According to r2SCAN, ThOS (P4/nmm, No. 129) has an a-axis length of 3.977 angstrom, a c-axis lattice parameter of 6.772 angstrom, a D_calc of 8.685 g/cc, an average distance from each atom to its closest neighbor of 2.595 angstrom and a shortest interatomic distance of 2.404 angstrom. Measurements on ThOS (P4/nmm) find a = 3.963, c = 6.746 Å (PbFCl type) and a density of 8.78 g/cm³ (PbFCl type, X-ray density). According to LDA, an Ir(110) slab (5.5 Å thick film) has a work function Φ of 5.4 eV. As measured, it has a work function of 5.42 eV (single crystal, (110) face, recommended value from a review of measurements). At the LDA level, a zircon-type HfSiO₄(110) slab (11.6 Å thick film) shows an EA of 3.7 eV. According to PET-OMat-S (machine-learned potential), an AlAs(110) slab (16.2 Å thick film) has a surface formation energy of 0.7 J m⁻². According to PBEsol, an Al₂B₂As₃Sb(010) slab (Cm, No. 8) (9.3 Å thick film) has an EA of 4.5 eV. According to HSE06@PBE, an orthorhombic PbCl₂(100) slab (11.3 Å thick film) has a calculated direct gap E_g,dir of 3.882 eV. When bulk PbCl2 (orthorhombic, Pnma) is measured, the band gap is 4.88 eV (298 K). According to PBE, an ordered PtGe₀.₅Si₀.₅(010) slab (P2₁/m, No. 11) (7.4 Å thick film) has an average distance from each atom to its closest neighbor of 2.414 angstrom, a geometric slab thickness excluding atomic radii of 5.992 angstrom and a shortest interatomic distance of 2.367 angstrom. According to PBE, a Be(112̄0) slab (P6₃/mmc, No. 194) (3.4 Å thick film) has a work function Φ of 4.5 eV. When Be (P63/mmc) is measured, the work function is 4.98 eV. At the PBE level, the (010) surface of alpha-PbF2 (Pnma) (7.7 Å film) shows an EA of 2.4 eV. At the PBEsol level, the (11-20) surface of NiCuAl (P3m1) (6.7 Å film) shows a work function Φ of 4.5 eV. At the PBE level, an ordered Ge₀.₂₅Si₀.₇₅(112̄0) slab (R3m, No. 160) (H-terminated 5.8 Å slab) shows an ionisation energy of 4.8 eV. At the PBE level, a GaN(101̄0) slab (11.2 Å thick film) shows an EA of 4.2 eV. Measurements on it find an electron affinity of 4.06 eV ((10-10) face, scanning tunnelling spectroscopy in vacuum). At the PET-OMAD-S (machine-learned potential) level, BaCl₂ (Pnma, No. 62) shows an average volume per atom of 28 Å³/atom. In experiments on it, the volume is 29.24 Å³/atom (diffraction). At the PBE level, Na₃SbO₄ (P2/c, No. 13) (remark: doubtful) shows an orientationally averaged effective hole mass (harmonic average) of 3.322 m₀. At the PBE level, the (11-20) surface of GeSnPCl (R3m) (7.8 Å film) (remark: doubtful: it includes the strain energy of another functional's geometry) shows a surface formation energy of 0.2 J m⁻². According to PBEsol+D3, a sheet of SbAsO4 has an EA of 3.0 eV. At the PBE level, fcc Fe (Fm3̄m, No. 225) (remark: not the ground state) shows an a-axis length of 3.495 angstrom, a D_calc of 8.688 g/cc, an average distance from each atom to its closest neighbor of 2.471 angstrom and a shortest interatomic distance of 2.471 angstrom. Experiment gives it a = 3.6 Å (γ (fcc), high-temperature phase) and a density of 7.65 g/cm³ (γ, fcc, high-temperature phase). According to PBE+D4, the (110) surface of NaC (I41/acd) (7.2 Å film) has an EA of 1.6 eV. At the PBE level, the (10-11) surface of α-quartz GeO2 (P3221) (10.5 Å film) shows a surface formation energy of 1.2 J m⁻². According to r2SCAN, LiMg14Sn (Amm2) has an a-axis length of 10.22 angstrom, a b-axis lattice constant of 6.338 angstrom and a c-axis lattice parameter of 11.01 angstrom. According to MACE-MPA-0 (machine-learned potential), the (11-20) surface of Pb2STe (P3m1) (8.6 Å film) has a surface formation energy of 0.2 J m⁻². At the SevenNet-l3i5+D3(BJ) (machine-learned potential) level, MgZn2O3 (Imm2) shows a formation energy from the elements of -1.9 eV atom⁻¹. According to LDA, Y₂Al₃In₃N₈ (Cmm2, No. 35) has an orientationally averaged effective hole mass (harmonic average) of 1.464 m₀. At the PET-OMAD-S (machine-learned potential) level, a Hf substitutional on Nb in VTaNbC₃ (P3m1, No. 156) (1 out of 4) shows an energy of substitution of -0.9 eV. At the PBE level, a Fe substitutional on Cu in TiCuAl₄ (Cmmm, No. 65) (1 out of 4) shows a mean density of states in a window of roughly ±0.4 eV centred on E_F of 0.492 states/eV per atom. At the HSE06@PBE level, an ilmenite-type LiNbO₃(101̄1) slab (R3̄, No. 148) (8.7 Å thick film) shows a calculated E_gap of 5.5 eV. Experiment gives bulk LiNbO3 (R3c) a band gap of 3.9 eV. According to PET-OMat-S (machine-learned potential), PbSnSSe (R3m) (remark: without LO-TO splitting) has a highest-frequency Γ mode without LO–TO splitting of 179 cm-1. According to PBE+rVV10L, SrSbSe₃ (R3̄, No. 148) has a calculated E_gap of 1.2 eV. At the SevenNet-0 (machine-learned potential) level, La₂AgCuSe₄ (Pma2, No. 28) shows an average volume per atom of 25 Å³/atom. At the PET-OMat-S (machine-learned potential) level, K₃NbSe₄ (R3c, No. 161) shows an average volume per atom of 34 Å³/atom. At the PBE level, the (0001) surface of TaGe2 (P6222) (6.7 Å film) shows a work function Φ of 4.3 eV. At the GFN1-xTB (tight binding) level, a Sb substitutional on Si (site 4 of 4) in SnGe₇Si₄ (P3m1, No. 156) (1 out of 12) shows a calculated highest occupied to lowest unoccupied eigenvalue gap of 0.000 eV.